{"compound": "tetragonal Mg₃MnTe₄", "space_group": "P4̄m2", "method": "r2SCANh", "maximum local magnetic moment [μB]": 4.49, "saturation magnetic polarisation J_s [T]": 0.00, "energy change from FM to the most stable non-FM ordering [meV per magnetic atom]": -32}
{"compound": "y-yttrium disilicate", "method": "DFT (r2SCAN)", "r2SCAN phonon thermal conductivity in the a direction at 300 K from Boltzmann transport theory [W/(m K)]": 7.10, "κ_ph(300 K) parallel to b from the Peierls–Boltzmann equation at the r²SCAN level [W/(m K)]": 8.05, "r2SCAN BTE lattice thermal conductivity along c at 300 K [W/(m K)]": 7.21, "cutoff MFP giving half of the total lattice thermal conductivity at 300 K by the BTE with the r2SCAN meta-GGA [nm]": 53.8, "direction-averaged phonon thermal conductivity of the isotopically pure crystal at 300 K from the Boltzmann transport equation with r2SCAN [W/(m K)]": 7.44, "fractional four-phonon contribution to the inverse lifetime of heat-carrying phonons at 300 K from Boltzmann transport theory at the r2SCAN level [%]": 3.6, "experimental value": "Y2Si2O7 (C2/m): thermal conductivity 6.3 W/(m K) (polycrystal, 295 K, steady-state thermoreflectance)"}